Calculated properties

With r2SCAN, we obtain for In2LaZn (P4/mmm, tetragonal) a volumetric mass density of 7.124 g/cm³, an avg. NN distance rNN of 3.278 angstrom, a cell parameter a of 4.636 angstrom, a cell length c of 4.705 angstrom and an average distance from the La site to its 12 nearest neighbors of 3.295 angstrom.
With r2SCAN, we obtain for AgAs2Ga3Te2 (P-4m2, tetragonal) a volumetric mass density of 5.653 g/cm³, an avg. NN distance rNN of 2.554 angstrom, a cell parameter a of 4.139 angstrom, a cell length c of 12.38 angstrom and an average distance from the Ga site to its 4 nearest neighbors of 2.531 angstrom.
Calculations on AlNi3 (Fm-3m, cubic) with r2SCAN yield a volumetric mass density of 7.664 g/cm³, an avg. NN distance rNN of 2.427 angstrom, a cell parameter a of 5.604 angstrom and an average distance from the Ni site to its 8 nearest neighbors of 2.427 angstrom. When AlNi3 (Pm-3m) is measured, the density is 7.293 g/cm³ (X-ray).
With HSE06+D3, we obtain for HfI2Se2 (C2/m, monoclinic) a volumetric mass density of 5.954 g/cm³, an avg. NN distance rNN of 2.635 angstrom, a cell parameter a of 7.248 angstrom, a lattice constant b of 12.66 angstrom, a cell length c of 7.662 angstrom and a β angle of the conventional unit cell of 110.5 degrees.
Calculations on PScZr (P4/nmm, tetragonal) with r2SCAN yield a volumetric mass density of 4.860 g/cm³, an avg. NN distance rNN of 2.724 angstrom, a cell parameter a of 3.942 angstrom, a cell length c of 7.351 angstrom and an average distance from the Zr site to its 8 nearest neighbors of 2.800 angstrom.
With r2SCAN, we obtain for MoZn3 (P4/mmm, tetragonal) a volumetric mass density of 8.479 g/cm³, an avg. NN distance rNN of 2.659 angstrom, a cell parameter a of 2.659 angstrom, a cell length c of 8.091 angstrom and an average distance from the Mo site to its 12 nearest neighbors of 2.750 angstrom.
Calculations on cubic H2Lu with r2SCAN yield a volumetric mass density of 9.447 g/cm³, an avg. NN distance rNN of 2.162 angstrom, a cell parameter a of 4.993 angstrom and a mean Lu–neighbor distance (8 nearest neighbors) of 2.162 angstrom. In the lab, H2Lu (Fm-3m) shows a density of 9.22 g/cm³ (fluorite) and a = 5.033 Å (cubic fluorite-type, powder).
Calculations on ordered Sr0.5Ca0.5RuP (Imma, orthorhombic) with r2SCAN yield a volumetric mass density of 4.704 g/cm³, an avg. NN distance rNN of 2.600 angstrom, a cell parameter a of 5.660 angstrom, a lattice constant b of 5.668 angstrom, a cell length c of 17.25 angstrom and a mean Sr–neighbor distance (8 nearest neighbors) of 3.270 angstrom.